First-principles data

Calculations on B3PAsSb in Cm, #8 (ε_[100] = -1.6%, uniaxial) with r²SCAN (remark: without LO-TO splitting) yield a highest Γ-point phonon frequency of 784 cm^-1. Calculations on Ag2Pb2SeTeF2 in P4mm, #99 with AM05 (remark: without LO-TO splitting) yield a highest Γ-point phonon frequency of 246 cm^-1. Calculations on CuNaK2F6 in Fm-3m, #225 with PBEsol (remark: without LO-TO splitting) yield a highest Γ-point phonon frequency of 507 cm^-1. Calculations on RbNaZn2Sb2 in P-3m1 with PET-OMat-S (machine-learned potential) (remark: without LO-TO splitting) yield a highest Γ-point phonon frequency of 192 cm^-1. Calculations on Au3In in Pmmn (at 6 GPa) with PET-OMAD-S (machine-learned potential) (remark: without LO-TO splitting) yield a highest Γ-point phonon frequency of 176 cm^-1. With HSE06, we obtain for ZnBeSe2 in Pmc2_1, #26 (remark: without LO-TO splitting) a highest Γ-point phonon frequency of 528 cm^-1. Calculations on Ba2LaRuO6 in R-3 (-2% uniaxial strain along [11-20]) with r²SCAN (remark: not the ground state; without LO-TO splitting) yield a highest Γ-point phonon frequency of 741 cm^-1. With r²SCAN, we obtain for Fe2BaPAs in I4mm, #107 (ε_[100] = -1.5%, uniaxial) (remark: without LO-TO splitting) a highest Γ-point phonon frequency of 427 cm^-1. With PBEsol, we obtain for SrO in P6_3/mmc, #194 (remark: without LO-TO splitting) a highest Γ-point phonon frequency of 321 cm^-1. In experiments on SrO (Fm-3m), the highest zone-centre phonon is 224.2 cm⁻¹ (TO mode). Calculations on Hg3MgS3Te in Pmn2_1, #31 with MACE-MPA-0 (machine-learned potential) (remark: without LO-TO splitting) yield a highest Γ-point phonon frequency of 281 cm^-1. Calculations on CaMg3 in Pm-3m, #221 (same cell size and shape as Mg3Y) with PET-OMat-S (machine-learned potential) (remark: without LO-TO splitting) yield a highest Γ-point phonon frequency of 243 cm^-1. Calculations on AlZn3Mg2 in R-3m, #166 (-1.6% (0001) biaxial strain) with PBEsol (remark: without LO-TO splitting) yield a highest Γ-point phonon frequency of 340 cm^-1.